Computed values

When hexagonal rhenium trioxide (space group P6₃22) is calculated with r²SCAN, the r2SCAN plasma frequency is 3.36 eV, the line resistivity at 8 nm linewidth and 300 K (square cross-section, r2SCAN) is 41.0 uOhm cm, the phonon-limited resistivity at 77 K from the Ziman formula (r2SCAN) is 1.34 uOhm cm, the temperature coefficient of resistivity (TCR) due to electron-phonon scattering at room temperature, calculated with r2SCAN is 0.51 % per K, the Drude momentum relaxation time at room temperature calculated with r²SCAN is 24.6 fs and the resistivity anisotropy ρ_max/ρ_min is 1.27. In the lab, ReO3 (Pm-3m) shows a plasma energy of 5.5 eV.
When tetragonal ScSn₂ (space group I4₁/amd) is calculated with r²SCAN, the r2SCAN plasma frequency is 4.34 eV, the line resistivity at 8 nm linewidth and 300 K (square cross-section, r2SCAN) is 41.0 uOhm cm, the phonon-limited resistivity at 77 K from the Ziman formula (r2SCAN) is 5.47 uOhm cm, the temperature coefficient of resistivity (TCR) due to electron-phonon scattering at room temperature, calculated with r2SCAN is 0.354 % per K, the Drude momentum relaxation time at room temperature calculated with r²SCAN is 8.4 fs and the resistivity ratio of the least conductive to the most conductive direction at the r2SCAN level is 2.68.
We ran r²SCAN on CsCl-type LuHg (space group Pm-3m) and found that its r2SCAN plasma frequency is 5.53 eV, its line resistivity at 8 nm linewidth and 300 K (square cross-section, r2SCAN) is 28.4 uOhm cm, its phonon-limited electrical resistivity at 77 K from the Ziman formula is 4.58 uOhm cm, its temperature coefficient of resistivity (TCR) due to electron-phonon scattering at room temperature, calculated with r2SCAN is 0.34 % per K, its Drude momentum relaxation time at room temperature calculated with r²SCAN is 7.9 fs and its resistivity ratio of the least conductive to the most conductive direction at the r2SCAN level is 1.
We ran r²SCAN on cubic nickel hydride (space group Fm3̄m) and found that its r2SCAN plasma frequency is 5.84 eV, its line resistivity at 8 nm linewidth and 300 K (square cross-section, r2SCAN) is 15.4 uOhm cm, its phonon-limited resistivity at 77 K from the Ziman formula (r2SCAN) is 0.35 uOhm cm, its phonon-limited TCR at room temperature is 0.57 % per K, its Drude momentum relaxation time at room temperature calculated with r²SCAN is 28.4 fs and its resistivity ratio of the least conductive to the most conductive direction at the r2SCAN level is 1.
We ran r²SCAN on Y2AgCd (space group P4/mmm) and found that its r2SCAN plasma frequency is 4.24 eV, its line resistivity at 8 nm linewidth and 300 K (square cross-section, r2SCAN) is 43.4 uOhm cm, its phonon-limited resistivity at 77 K from the Ziman formula (r2SCAN) is 7.15 uOhm cm, its temperature coefficient of resistivity (TCR) due to electron-phonon scattering at room temperature, calculated with r2SCAN is 0.34 % per K, its electron momentum relaxation time at room temperature (Drude model) is 8.1 fs and its resistivity ratio of the least conductive to the most conductive direction at the r2SCAN level is 1.04.
We ran r²SCAN on RbCu4S3 (space group P4/mmm) and found that its r2SCAN plasma frequency is 2.14 eV, its line resistivity at 8 nm linewidth and 300 K (square cross-section, r2SCAN) is 85.0 uOhm cm, its phonon-limited resistivity at 77 K from the Ziman formula (r2SCAN) is 16.90 uOhm cm, its temperature coefficient of resistivity (TCR) due to electron-phonon scattering at room temperature, calculated with r2SCAN is 0.352 % per K, its Drude momentum relaxation time at room temperature calculated with r²SCAN is 12.4 fs and its resistivity anisotropy ρ_max/ρ_min is 8.64.
When ThCr2Si2-type LaPd₂As₂ is calculated with r²SCAN, the r2SCAN plasma frequency is 4.14 eV, the line resistivity at 8 nm linewidth and 300 K (square cross-section, r2SCAN) is 44.7 uOhm cm, the phonon-limited resistivity at 77 K from the Ziman formula (r2SCAN) is 9.02 uOhm cm, the temperature coefficient of resistivity (TCR) due to electron-phonon scattering at room temperature, calculated with r2SCAN is 0.34 % per K, the Drude momentum relaxation time at room temperature calculated with r²SCAN is 6.9 fs and the resistivity anisotropy ρ_max/ρ_min is 1.67.
We ran r²SCAN on hexagonal Zr₆CoSb₂ (space group P6̄2m) and found that its r2SCAN plasma frequency is 3.21 eV, its line resistivity at 8 nm linewidth and 300 K (square cross-section, r2SCAN) is 30.7 uOhm cm, its phonon-limited resistivity at 77 K from the Ziman formula (r2SCAN) is 9.84 uOhm cm, its temperature coefficient of resistivity (TCR) due to electron-phonon scattering at room temperature, calculated with r2SCAN is 0.36 % per K, its Drude momentum relaxation time at room temperature calculated with r²SCAN is 8.3 fs and its resistivity ratio of the least conductive to the most conductive direction at the r2SCAN level is 5.05.